With PW91, we obtain for zincblende GaN a computed minimum direct energy gap of 1.560 eV. Experimentally, it has a band gap of 3.3 eV (zincblende, 0 K). With GLLB-SC, we obtain for NaNbO3 [Pm-3m] a computed minimum direct energy gap of 4.560 eV. In experiments on NaNbO3 (Pbcm), the smallest direct gap is 4.45 eV (295 K, spectroscopic ellipsometry). Calculations on hexagonal InS [P-6m2] with HSE06@PBE yield a computed minimum direct energy gap of 1.447 eV. Experimentally, InS (orthorhombic, Pnnm) has a smallest direct gap of 2.58 eV (single crystal, 10 K, optical absorption). Calculations on tetragonal ScInN2 [P4/mmm] (+1% uniaxial deformation along [001]) with LDA yield a computed minimum direct energy gap of 0.996 eV. Calculations on Ge4SSe2Te [Pm] (+2% uniaxial strain along [100]) with PBE0@PBE yield a computed minimum direct energy gap of 1.873 eV. With HSE06, we obtain for monoclinic Li2ScSbS4 [C2/m] a computed minimum direct energy gap of 2.210 eV. With PBE0, we obtain for La2TaNbO8 [P2] (+1% uniaxial strain along [001]) a computed minimum direct energy gap of 6.041 eV. With HSE06, we obtain for tetragonal SrCrO4 [I41/amd] a computed minimum direct energy gap of 3.769 eV.